HSE06 predicts that rock-salt EuO has a static dielectric constant κ of 47.7. When it is measured, the static permittivity is 24 (rocksalt, infrared reflectivity).
revPBE gives c-BAs a V/N of 14.1 Å³/atom. In experiments on it, the volume is 13.63 Å³/atom (diffraction).
r²SCAN predicts that AlSb has an isotropic shear modulus of 32.7 GPa, an isotropic modulus of elasticity E of 81.9 GPa, a ν (polycrystalline) of 0.254, a C11 of 86.1 GPa, a C12 of 40.2 GPa and a C13 of 40.2 GPa. Experimentally, it has a shear modulus of 31.9 GPa, a Young's modulus of 83 GPa (polycrystal, 298 K), a Poisson's ratio of 0.33 (zincblende), a C11 of 89.39 GPa (sphalerite, 300 K, ultrasonic wave propagation) and a C12 of 44.2 GPa (single crystal, 298 K, adiabatic).
r2SCAN+rVV10 gives defect chalcopyrite CdIn2Te4 [I-4, no. 82] a formation energy of -0.47 eV/atom.
DD-RSH-CAM gives cubic BP (r2SCAN-optimized structure) a calculated minimum direct band gap of 4.39 eV. As measured, BP (F-43m) has a smallest direct gap of 4.25 eV (film, photo- and electroreflectance).
revPBE+D3 predicts that monoclinic ZrO2 [P21/c, no. 14] has a V/N of 11.7 Å³/atom. Experimentally, ZrO2 (P21/c) has a volume of 11.88 Å³/atom (diffraction).
DD-r2SCANH with spin-orbit coupling predicts that Sr3Cu2Sc2O5S2 [I4/mmm, no. 139] (r2SCAN-optimized structure) has a calculated band gap of 3.74 eV. In experiments on it, the band gap is 3.11 eV (powder, diffuse reflectance).
PBEsol-1/2 gives InPS4 [I-4] (on the r2SCAN structure) a calculated band gap of 3.36 eV. Experimentally, it has a band gap of 3.44 eV.